Experiment gives MnTe (P63/mmc) an ordered moment of 4.62 μB (for Mn, at 2 K, by neutron diffraction, on a single crystal). Within LDA, MnTe (space group P63/mmc) (remark: not the ground state) is found to have a density of states within about 0.4 eV of the Fermi level of 1.215 states/eV per atom, a spin polarisation near the Fermi level of -47.16 % and a largest spin moment on one atom of 3.209 μB. Within MS-B86bl, CoRhSi4 (space group P4/mmm, tetragonal) is found to have a density of states within about 0.4 eV of the Fermi level of 0.263 states/eV per atom. In4Ga2P3Bi3 (space group Pmm2, orthorhombic) was studied in r²SCAN, where its density of states within about 0.4 eV of the Fermi level equals 0.091 states/eV per atom. NiIrCo2 (space group F222, orthorhombic) was studied in mBEEF, where its density of states within about 0.4 eV of the Fermi level equals 0.801 states/eV per atom, its spin polarisation near the Fermi level equals -25.32 % and its largest spin moment on one atom equals 2.041 μB. BaYZnAg3 (space group Cc, monoclinic) was studied in GGA-PBEsol, where its density of states within about 0.4 eV of the Fermi level equals 0.640 states/eV per atom and its highest zone-centre vibration of the computed cell equals 170.9 cm⁻¹. Within TPSS, TaW2N3 (space group R32, rhombohedral) is found to have a density of states within about 0.4 eV of the Fermi level of 0.468 states/eV per atom and an energy of mixing from WN and TaN in the P-6m2 structure of -3.978 meV/atom. Within optPBE-vdW, TiNbB4 (space group Pmma, orthorhombic) (2 + 2 superlattice) is found to have a density of states within about 0.4 eV of the Fermi level of 0.282 states/eV per atom. In experiments on Pt (Fm-3m), the shear modulus is 62 GPa, the Young's modulus is 171 GPa (face-centered cubic), the C11 is 347 GPa (cubic, single crystal, 298 K), the C12 is 250.7 GPa (fcc, 298 K) and the C44 is 76.5 GPa (fcc). face-centered cubic platinum was studied in GGA-PBEsol, where its density of states within about 0.4 eV of the Fermi level equals 1.520 states/eV per atom, its shear modulus (Hill average) equals 66.08 GPa, its Young's modulus (Hill average) equals 184.2 GPa, its elastic constant C11 equals 360.4 GPa, its elastic constant C12 equals 254.9 GPa and its elastic constant C44 equals 76.85 GPa. Within HSE, FePt2Ni (space group Cmmm, orthorhombic) is found to have a density of states within about 0.4 eV of the Fermi level of 0.306 states/eV per atom, a spin polarisation near the Fermi level of -42.82 % and a largest spin moment on one atom of 3.747 μB. SrCaSb4 (space group P-1, triclinic) was studied in optB88-vdW, where its density of states within about 0.4 eV of the Fermi level equals 0.306 states/eV per atom. TiCo5 (space group Cmmm, orthorhombic) was studied in r2SCAN+rVV10 (remark: doubtful), where its density of states within about 0.4 eV of the Fermi level equals 0.712 states/eV per atom, its spin polarisation near the Fermi level equals -56.47 % and its largest spin moment on one atom equals 1.777 μB. Ti2CoAl8 (space group P4/mmm, tetragonal) was studied in HSE, where its density of states within about 0.4 eV of the Fermi level equals 0.345 states/eV per atom. BaSr2ZrAl2O9 (space group P-3m1, trigonal) (+1% biaxial strain in the (0001) plane, other dimensions held) was studied in LDA, where its density of states within about 0.4 eV of the Fermi level equals 0.637 states/eV per atom. NiAu5Sn6 (space group R-3) was studied in r2SCAN+rVV10, where its density of states within about 0.4 eV of the Fermi level equals 0.355 states/eV per atom. YHfTiIr2 (space group F222, orthorhombic) was studied in LDA, where its density of states within about 0.4 eV of the Fermi level equals 0.821 states/eV per atom. Within OFR2, SrZnInGa2 (space group C2, monoclinic) is found to have a density of states within about 0.4 eV of the Fermi level of 0.298 states/eV per atom. Cr2MoCo (space group Fm-3m) was studied in SCAN+rVV10 (remark: doubtful), where its density of states within about 0.4 eV of the Fermi level equals 0.917 states/eV per atom, its spin polarisation near the Fermi level equals 56.60 % and its largest spin moment on one atom equals 1.474 μB. Within LDA, Sr2SnGe2 (space group P2/m, monoclinic) is found to have a density of states within about 0.4 eV of the Fermi level of 0.384 states/eV per atom. Within WC, Ti3W3Ge2Si (space group P-62m, hexagonal) is found to have a density of states within about 0.4 eV of the Fermi level of 0.750 states/eV per atom. Within HISS, Nb2PtCu (space group C2/m, monoclinic) is found to have a density of states within about 0.4 eV of the Fermi level of 0.512 states/eV per atom. Mn2NiGe (space group P4/mmm) was studied in r2SCAN+rVV10, where its density of states within about 0.4 eV of the Fermi level equals 0.639 states/eV per atom, its spin polarisation near the Fermi level equals -19.80 % and its largest spin moment on one atom equals 3.703 μB. Within optB88-vdW, TaAu4 (space group C2/m, monoclinic) (on the lattice of VAu4) is found to have a density of states within about 0.4 eV of the Fermi level of 0.698 states/eV per atom. Hf2Pd3Ag (space group P4mm, tetragonal) was studied in rev-vdW-DF2, where its density of states within about 0.4 eV of the Fermi level equals 0.414 states/eV per atom. Al2TeSe (space group C2) was studied in LDA, where its density of states within about 0.4 eV of the Fermi level equals 0.387 states/eV per atom and its energy of mixing from AlTe and AlSe in the Fm-3m structure equals 19.07 meV/atom.